Task: estimate the r2SCAN result for La3GdPt4Bi4 (P-43m) (+1.5% uniaxial strain along [001]).
Answer: net magnetic moment μ 0.59 Bohr magnetons per atom

Task: estimate the PBE result for CdCu2GeO4 (P-3m1).
Answer: net magnetic moment μ 0.08 Bohr magnetons per atom

Task: estimate the PBE result for BaO6Ru2Sr (Imm2) (+6.75% [001]/[100] shear strain).
Answer: net magnetic moment μ 0.38 Bohr magnetons per atom

Task: estimate the LDA result for MnO4V (P21/c) (ε_biax = +2.4% in the (010) plane).
Answer: net magnetic moment μ 0.62 Bohr magnetons per atom

Q: What does PBE give for KOSeTi (Pmm2)?
A: The net magnetic moment μ is 0.25 Bohr magnetons per atom.

Q: What does r2SCAN give for MoSe8V3 (C2/m)?
A: The net magnetic moment μ is 0.39 Bohr magnetons per atom.

Task: estimate the r2SCAN+rVV10 result for BiSe4V (P-6m2).
Answer: net magnetic moment μ 0.18 Bohr magnetons per atom

Q: What does LDA give for O4TiV (I-4m2) (+1.5% biaxial strain in (001), no Poisson relaxation)?
A: The net magnetic moment μ is 0.14 Bohr magnetons per atom.

Task: estimate the PBE+U result for MnSO4 (Cmcm).
Answer: net magnetic moment μ 0.00 Bohr magnetons per atom

Task: estimate the PBEsol result for CeLaZn4 (Imm2) (+1.5% biaxial strain in the (001) plane).
Answer: net magnetic moment μ 0.06 Bohr magnetons per atom

Task: estimate the PBE result for MgNi6P4 (P-6m2).
Answer: net magnetic moment μ 0.00 Bohr magnetons per atom

Q: What does PBEsol give for Fe2O6PbTi (R3) (ε_biax = +1% in the (0001) plane)?
A: The net magnetic moment μ is 0.00 Bohr magnetons per atom.

Q: What does r2SCAN give for ClHOTi (Pmm2) (ε_biax = +1.6% in the (001) plane)?
A: The net magnetic moment μ is 0.49 Bohr magnetons per atom.

Task: estimate the r2SCAN result for MnPtTe2 (Pmma) (+2% uniaxial strain along [100], other dimensions held) (remark: doubtful: it relaxed to a cell whose proportions differ from the given one's by over 8%).
Answer: net magnetic moment μ 1.09 Bohr magnetons per atom

Task: estimate the PBEsol result for Al2NiTa (I4/mmm) (using the TaNiGa2 cell parameters).
Answer: net magnetic moment μ 0.00 Bohr magnetons per atom

Task: estimate the r2SCAN+D3(BJ) result for Sr2OsGaO6 (Fm-3m) (remark: not the ground state).
Answer: net magnetic moment μ 0.30 Bohr magnetons per atom

Q: What does PBEsol give for CaCrO6Y2 (R-3) (external pressure of 12 GPa)?
A: The net magnetic moment μ is 0.20 Bohr magnetons per atom.

Task: estimate the PBE+U result for Ca2CoO6Re (I4/m) (remark: doubtful).
Answer: net magnetic moment μ 0.20 Bohr magnetons per atom

Task: estimate the PBE result for rhombohedral chromium(III) selenide.
Answer: net magnetic moment μ 1.20 Bohr magnetons per atom

Task: estimate the r2SCAN result for Fe2Ga2O9Sb2 (Pbam).
Answer: net magnetic moment μ 0.00 Bohr magnetons per atom

Task: estimate the revPBE result for Co3Ni2Pt3 (R3m).
Answer: net magnetic moment μ 0.96 Bohr magnetons per atom

Task: estimate the PBE+U result for HgCrV3O10 (C2/m).
Answer: net magnetic moment μ 0.13 Bohr magnetons per atom

Experiment gives Ni (bcc, Im-3m) a saturation moment per atom of 0.52 μB (film, grown on GaAs(100), thickness up to 3.5 nm).
Task: estimate the LDA result for nickel (Ni) (Im-3m) (external pressure of 4.5 GPa).
Answer: net magnetic moment μ 0.43 Bohr magnetons per atom

In the lab, MnNi2Sb (Fm-3m) shows a saturation moment per atom of 0.805 μB (low-temperature magnetization).
Q: What does WC give for MnNi2Sb (P63/mmc)?
A: The net magnetic moment μ is 1.03 Bohr magnetons per atom.